{"formula": "TiHf2NbO8", "sg": "#3", "xc": "vdW-DF-cx", "largest local spin magnetic moment μ_spin [Bohr magnetons]": 0.407}
{"formula": "Ti3TaAl8", "sg": "Imm2", "case": "+2% biaxial strain in the (010) plane", "xc": "PBEsol", "cell volume per atom [Å^3/atom]": 16.0}
{"formula": "Na3F2Cl", "sg": "#15", "xc": "PBEsol", "me* [m_e]": 0.49}
{"formula": "Pt8GeSi7", "sg": "#8", "xc": "MACE-MPA-0 (machine-learned potential)", "Hill-averaged shear modulus GH [GPa]": 63.15, "isotropic Young's modulus in the Voigt–Reuss–Hill (VRH) scheme [GPa]": 170.3}
{"formula": "chalcopyrite zinc germanium arsenide", "sg": "#122", "xc": "r2SCAN", "hole effective mass (harmonic mean over directions) [m_e]": 0.098, "measured": "hole mass 0.4 m_e (chalcopyrite)"}
{"formula": "NdZnSbO", "sg": "#129", "case": "-0.75% biaxial strain in the (001) plane", "xc": "LDA", "total magnetic moment per atom [μB per atom]": 0.78}
{"formula": "TiTa5Al2C4", "sg": "#156", "xc": "LDA", "calculated VBM–CBM gap [eV]": 0.00}
{"formula": "LiBiO3", "sg": "R-3c", "xc": "MACE-MPA-0 (machine-learned potential)", "Hill-averaged shear modulus GH [GPa]": 50.55, "isotropic Young's modulus in the Voigt–Reuss–Hill (VRH) scheme [GPa]": 130.6, "c11 [GPa]": 179.9, "c12 [GPa]": 76.35, "c13 [GPa]": 70.34, "c33 [GPa]": 153.0}
{"formula": "pentaniobium trisilicide", "sg": "#193", "case": "-3% biaxial strain in the (11-20) plane", "xc": "PBE", "remark": "doubtful: the average over energy may be far from the value at the Fermi level itself, and can even change the other way", "electronic density of states near the Fermi level (within about 0.4 eV) [states/eV per atom]": 0.676}
{"formula": "K2ZrMoO6", "sg": "#123", "case": "at 2 GPa", "xc": "PBE", "electronic density of states near the Fermi level (within about 0.2 eV) [states/eV per atom]": 0.113}
{"formula": "1T-niobium diselenide", "xc": "PBE+D3(BJ)", "electronic density of states near the Fermi level (within about 0.2 eV) [states/eV per atom]": 0.551, "average electron speed at the Fermi level [10⁵ m/s]": 5.092, "Hill-averaged shear modulus GH [GPa]": 37.48, "isotropic Young's modulus in the Voigt–Reuss–Hill (VRH) scheme [GPa]": 90.30, "c11 [GPa]": 149.9, "c12 [GPa]": 29.58}
{"formula": "wurtzite aluminum antimonide", "xc": "CHGNet 0.3.0 (machine-learned potential)", "c44 [GPa]": 3.01, "Poisson's ratio (Voigt–Reuss–Hill average)": 0.421, "empirical Vickers hardness estimate [GPa]": 1.205, "polycrystalline P-wave velocity [km/s]": 3.777, "polycrystalline shear wave velocity [km/s]": 1.392, "θD^el [K]": 151.4, "measured": "AlSb (F-43m): Poisson's ratio 0.26 (polycrystal, 298 K), Knoop hardness 400 kgf/mm², longitudinal speed of sound 4.91 km/s, transverse speed of sound 2.84 km/s; AlSb (zincblende, F-43m): Debye temperature 292 K (300 K)"}
{"formula": "Pd3AgSn", "sg": "R3m", "xc": "SCAN", "remark": "doubtful: it includes the strain energy of another functional's geometry", "E_form [eV per atom]": 0.06}
{"formula": "BaSr2Ti3O9", "sg": "P-3m1", "case": "+2.25% biaxial strain in the (0001) plane, other dimensions held", "xc": "PBEsol", "lowest q = 0 optical phonon frequency ν_opt (minus sign if imaginary) [cm^-1]": -201.8, "mean high-frequency relative permittivity": 6.601, "isotropically averaged refractive index n(λ → ∞)": 2.569}
{"formula": "MoCr2Si6", "sg": "#21", "case": "+0.5% biaxial strain in the (001) plane", "xc": "PBE", "remark": "doubtful: the gap is so narrow that the bands may be inverted", "me* [m_e]": 0.68}
{"formula": "HInO2", "sg": "#31", "case": "-2.4% biaxial strain in the (001) plane", "xc": "PBE0@PBE", "calculated minimum direct energy gap [eV]": 4.124, "measured": "HInO2 (Pmn21): optical gap 3.7 eV (at an unstated temperature, by diffuse reflectance, on a powder)"}
{"formula": "Ge2VSbTe5", "sg": "P3m1", "case": "-0.5% uniaxial strain along [11-20]", "xc": "rev-vdW-DF2", "electronic density of states near the Fermi level (within about 0.2 eV) [states/eV per atom]": 0.446, "spin polarisation near the Fermi level [%]": 90.67, "largest local spin magnetic moment μ_spin [Bohr magnetons]": 2.105, "E_strain [meV/atom]": 0.149, "uniaxial stress (tension positive) [GPa]": -0.284}
{"formula": "Na9Pb4", "sg": "#63", "xc": "r2SCAN", "E_form [eV per atom]": -0.24, "measured": "Na9Pb4 (P63/mmc): formation enthalpy -272 kJ/mol (298 K)"}
{"formula": "chalcopyrite copper gallium diselenide", "case": "-0.8% biaxial strain in the (001) plane", "xc": "LDA", "cell volume per atom [Å^3/atom]": 21.0, "measured": "unstrained CuGaSe2 (I-42d): volume 21.76 Å³/atom (293 K, diffraction)"}
{"formula": "GeSi8C", "sg": "#44", "xc": "PBE", "cell volume per atom [Å^3/atom]": 18.4}
{"formula": "post-perovskite calcium iridate", "xc": "SevenNet-l3i5 (machine-learned potential)", "cell volume per atom [Å^3/atom]": 11.7, "measured": "volume 11.29 Å³/atom (2 K, diffraction)"}
{"formula": "Ga3P2As", "sg": "#156", "case": "on the lattice of In3P2As", "xc": "PBE", "remark": "doubtful", "Hill-averaged shear modulus GH [GPa]": 29.13, "isotropic Young's modulus in the Voigt–Reuss–Hill (VRH) scheme [GPa]": 56.96, "c11 [GPa]": 57.53, "c12 [GPa]": 0.46, "c13 [GPa]": -3.48, "c33 [GPa]": 61.49}
{"formula": "γ-LiV2O5", "xc": "TPSS", "largest local spin magnetic moment μ_spin [Bohr magnetons]": 0.863}
{"formula": "Zr2Au", "sg": "#139", "xc": "PBEsol", "lowest q = 0 optical phonon frequency ν_opt (minus sign if imaginary) [cm^-1]": 91.85}